DFT results

Cs3F9MnNi2 in P63/mmc by PBE+U -> lattice constant a 6.196 Å, lattice constant c 14.91 Å
B2 TiAu in Pm-3m by GGA-PBEsol -> lattice constant a 3.229 Å, density 12.08 g/cm³, mean distance to the nearest neighbour 2.796 Å; vs experiment: a = 3.254 Å (diffraction)
AgIn2 in R3m, uniaxially strained by -0.75% along [11-20] by GGA-PBE -> lattice constant a 3.465 Å, lattice constant c 20.81 Å, density 7.826 g/cm³, mean distance to the nearest neighbour 2.959 Å, shortest distance from In to its first shell of neighbours 2.955 Å, longest distance from In to its first shell of neighbours 3.465 Å
AsGeSe, 2D sheet, +2% in-plane uniaxial strain perpendicular to the shortest lattice vector by GGA-PBE -> lattice constant a 5.060 Å, lattice constant b 10.58 Å, mean distance to the nearest neighbour 2.426 Å, height between the outermost atoms 3.438 Å, shortest distance from Ge to its first shell of neighbours 2.390 Å, longest distance from Ge to its first shell of neighbours 2.509 Å
fcc Au by GGA-PBE -> lattice constant a 4.156 Å, density 18.23 g/cm³, mean distance to the nearest neighbour 2.939 Å, shortest distance from Au to another atom 2.939 Å; vs experiment: a = 4.078 Å (fcc, 298 K), density = 19.3 g/cm³ (fc cubic, 293 K)
Ca2BiTaO6 in I4/m, at 4 GPa by DFT-LDA -> lattice constant a 5.638 Å, lattice constant c 8.299 Å, density 7.128 g/cm³, mean distance to the nearest neighbour 2.076 Å, shortest distance from O to its first shell of neighbours 1.941 Å, longest distance from O to its first shell of neighbours 1.963 Å
Ru2Si3 in Pbcn by GGA-PBEsol -> lattice constant a 11.04 Å, lattice constant b 8.951 Å, lattice constant c 5.524 Å, density 6.970 g/cm³, mean distance to the nearest neighbour 2.345 Å, shortest distance from Si to its first shell of neighbours 2.315 Å; vs experiment: a = 10.991, b = 8.905, c = 5.495 Å (diffraction, on the paper's own axes), density = 6.96 g/cm³ (300 K)
MgSnZn2O4 in P-42m, +1.6% uniaxial strain along [001] by GGA-PBE -> lattice constant a 4.828 Å, lattice constant c 4.827 Å, density 4.986 g/cm³, mean distance to the nearest neighbour 2.062 Å, shortest distance from Mg to its first shell of neighbours 2.028 Å, longest distance from Mg to its first shell of neighbours 2.028 Å
ReS2Se2Sn in P3m1, biaxially strained by +1.5% in the (0001) plane by PBE+D3(BJ) -> lattice constant a 3.542 Å, lattice constant c 11.79 Å, density 6.829 g/cm³, mean distance to the nearest neighbour 2.560 Å, shortest distance from Se to its first shell of neighbours 2.562 Å, longest distance from Se to its first shell of neighbours 2.713 Å
AgScSe2 in I41/amd by GGA-PBE -> lattice constant a 5.487 Å, lattice constant c 12.07 Å, density 5.679 g/cm³, mean distance to the nearest neighbour 2.718 Å; vs experiment: AgScSe2 (orthorhombic, AgErSe2 type, P212121): density = 5.33 g/cm³ (X-ray density)
LiCa2Mg in Fm-3m by GGA-PBE -> lattice constant a 7.952 Å, density 1.472 g/cm³, mean distance to the nearest neighbour 3.443 Å, shortest distance from Li to its first shell of neighbours 3.443 Å, longest distance from Li to its first shell of neighbours 3.443 Å
GeO6Si2 in C2, biaxially strained by +1.6% in the (001) plane by GGA-PBE -> lattice constant a 8.948 Å, lattice constant b 5.085 Å, lattice constant c 5.541 Å, density 2.962 g/cm³, mean distance to the nearest neighbour 1.645 Å, shortest distance from Ge to its first shell of neighbours 1.753 Å
cubic CaO3Ti in Pm-3m by GGA-PBE -> lattice constant a 3.878 Å, density 3.871 g/cm³, mean distance to the nearest neighbour 2.100 Å; vs experiment: a = 3.897 Å (cubic perovskite, high-temperature phase, above about 1400 C); CaO3Ti (perovskite, Pnma): density = 4.044 g/cm³ (at STP)
cubic double perovskite CrO6ReSr2 by GGA-PBE (remark: doubtful) -> lattice constant a 7.855 Å, density 6.981 g/cm³, mean distance to the nearest neighbour 2.126 Å; vs experiment: a = 7.815 Å (powder, X-ray diffraction)
NaO6Si2V in C2/c by PBE+U -> lattice constant a 9.806 Å, lattice constant b 8.871 Å, lattice constant c 5.380 Å, β of the conventional cell 106.9 °; vs experiment: a = 9.634, b = 8.741, c = 5.296 Å (on the paper's own axes)
Al2Ru in I4/mmm, biaxially strained by +0.5% in the (001) plane by GGA-PBEsol -> lattice constant a 3.143 Å, lattice constant c 8.395 Å, density 6.210 g/cm³, mean distance to the nearest neighbour 2.595 Å, shortest distance from Ru to its first shell of neighbours 2.595 Å, longest distance from Ru to its first shell of neighbours 3.143 Å; vs experiment: unstrained Al2Ru (Fddd): density = 6.206 g/cm³ (X-ray)
InN3Sc2 in C2/m, biaxially strained by +0.8% in the (001) plane by DFT-LDA -> lattice constant a 10.59 Å, lattice constant b 3.201 Å, lattice constant c 8.976 Å, density 5.992 g/cm³, mean distance to the nearest neighbour 2.202 Å, shortest distance from Sc to its first shell of neighbours 2.151 Å
Ga3AlAs4 in Cm, -1% biaxial strain in the (001) plane by GGA-PBEsol -> lattice constant a 13.15 Å, lattice constant b 3.967 Å, lattice constant c 6.977 Å, density 4.960 g/cm³, mean distance to the nearest neighbour 2.438 Å, shortest distance from Ga to its first shell of neighbours 2.436 Å
MoS8TaW2 in Pmm2, uniaxially strained by -1% along [100] by r2SCAN+rVV10 -> lattice constant a 3.185 Å, lattice constant b 12.32 Å, lattice constant c 5.590 Å, density 6.822 g/cm³, mean distance to the nearest neighbour 2.413 Å, shortest distance from W to its first shell of neighbours 2.411 Å
MgCdW2O6 in Pmn21, -1.2% biaxial strain in the (010) plane by GGA-PBEsol -> lattice constant a 7.117 Å, lattice constant b 5.503 Å, lattice constant c 5.465 Å, density 9.315 g/cm³, mean distance to the nearest neighbour 2.014 Å, shortest distance from Mg to its first shell of neighbours 1.964 Å
GdPm4Al15 in R-3m by PBE+U -> lattice constant a 6.227 Å, lattice constant c 36.33 Å
HfO4Zr in Pc, biaxially strained by -0.75% in the (100) plane by GGA-PBE -> lattice constant a 5.196 Å, lattice constant b 5.177 Å, lattice constant c 5.312 Å, density 7.869 g/cm³, mean distance to the nearest neighbour 2.083 Å, shortest distance from O to its first shell of neighbours 2.046 Å
Mo3CrN4 in P-3m1, -1.6% uniaxial strain along [1-100] by GGA-PBEsol -> lattice constant a 2.767 Å, lattice constant c 11.04 Å, density 8.888 g/cm³, mean distance to the nearest neighbour 2.097 Å, shortest distance from N to its first shell of neighbours 2.017 Å, longest distance from N to its first shell of neighbours 2.153 Å
BiCd2CoO6 in Cmc21 by PBE+U -> lattice constant a 9.074 Å, lattice constant b 10.94 Å, lattice constant c 5.463 Å
BCoFe in Amm2, uniaxially strained by +3% along [100] by GGA-PBE -> lattice constant a 7.310 Å, lattice constant b 4.170 Å, lattice constant c 7.042 Å, density 7.772 g/cm³, mean distance to the nearest neighbour 2.106 Å, shortest distance from Fe to its first shell of neighbours 2.139 Å
ISbW in P-6m2, 1.5 GPa by rev-vdW-DF2 -> lattice constant a 3.355 Å, lattice constant c 14.47 Å, density 10.18 g/cm³, mean distance to the nearest neighbour 2.799 Å, shortest distance from W to its first shell of neighbours 2.784 Å, longest distance from W to its first shell of neighbours 2.813 Å
Al2Co3Pt3 in Fmmm, spin-paired calculation by GGA-PBEsol -> lattice constant a 7.229 Å, lattice constant b 7.469 Å, lattice constant c 7.525 Å, density 13.34 g/cm³, mean distance to the nearest neighbour 2.599 Å
FeH2MnO4 in Pmc21 by r²SCAN -> lattice constant a 3.050 Å, lattice constant b 4.536 Å, lattice constant c 9.750 Å, density 4.353 g/cm³, mean distance to the nearest neighbour 1.396 Å, shortest distance from O to its first shell of neighbours 0.991 Å
Mo2NbS8Ta in Pm, uniaxially strained by -3.6% along [010] by r2SCAN+D3(BJ) -> lattice constant a 5.707 Å, lattice constant b 3.141 Å, lattice constant c 12.26 Å, density 5.530 g/cm³, mean distance to the nearest neighbour 2.409 Å, shortest distance from Ta to its first shell of neighbours 2.419 Å
orthorhombic ZnGeN2 in Pna21, -2% biaxial strain in the (001) plane by GGA-PBE -> lattice constant a 5.400 Å, lattice constant b 6.366 Å, lattice constant c 5.298 Å, density 6.054 g/cm³, mean distance to the nearest neighbour 1.900 Å, shortest distance from Zn to its first shell of neighbours 2.021 Å; vs experiment: ZnGeN2 (Pna21): a = 5.45 Å (powder, neutron diffraction, on the paper's own axes)
Ge3N8Si3 in R-3m, uniaxially strained by -2.4% along [0001] by GGA-PBEsol -> lattice constant a 5.651 Å, lattice constant c 13.54 Å, density 5.509 g/cm³, mean distance to the nearest neighbour 1.872 Å, shortest distance from Ge to its first shell of neighbours 1.859 Å, longest distance from Ge to its first shell of neighbours 1.948 Å
cubic double perovskite O6Pb2ScTa by r²SCAN -> lattice constant a 8.146 Å, density 9.048 g/cm³, mean distance to the nearest neighbour 2.174 Å; vs experiment: a = 8.136 Å (powder X-ray diffraction)